Calculated properties

crystal; space group; system; functional; volume [Å³ per atom]; experiment
CdSiN2; R3m; -; DFT (PBE); 12.7; -
RbMnFeF6; No. 15; -; PBE+U; 17.0; -
Ca2HfZrO6; No. 225; -; DFT (PBE); 14.0; -
AuTlTe2; I-4m2; -1.5% biaxial strain in the (001) plane; MACE-MPA-0 (machine-learned potential); 30.4; -
Pb2ZrNbO6; P4/mmm; +1% biaxial strain in the (001) plane; DFT (r2SCAN); 14.1; -
α-NaS; -; at 2 GPa; PET-OMAD-S (machine-learned potential); 20.8; NaS (R-3m) at ambient pressure: volume = 26.23 Å³/atom (diffraction)
HfTaNb2C4; No. 187; -2.25% uniaxial strain along [0001]; DFT (PBE); 13.4; -
Li2ZnCdP2; P-4m2; -1% uniaxial strain along [100]; CHGNet 0.3.0 (machine-learned potential); 17.4; -
LaYN2; P4/mmm; -; DFT (PBE); 16.8; -
high quartz (SiO2); -; +3% biaxial strain in the (0001) plane; PET-MAD-S 1.6 (machine-learned potential); 14.0; unstrained SiO2 (P6222): volume = 13.23 Å³/atom (diffraction)
ZrTaC2; No. 166; -; PW91; 12.1; -
Pb2FeTaO6; Fm-3m; -; DFT (r2SCAN); 12.8; -
LuLaRu6Si4; No. 191; -2% biaxial strain in the (0001) plane; PET-OMAD-S (machine-learned potential); 15.6; -
lanarkite-type Pb2MoO5; -; +2% uniaxial strain along [100]; optB88-vdW; 18.3; unstrained Pb2MoO5 (C2/m): volume = 16.98 Å³/atom (diffraction)
gamma-TiCu; P4/nmm; -1.5% uniaxial strain along [110]; DFT (r2SCAN); 14.1; unstrained TiCu (P4/nmm): volume = 14.22 Å³/atom (diffraction)
HgCdS2; No. 186; -; DFT (PBEsol); 25.2; -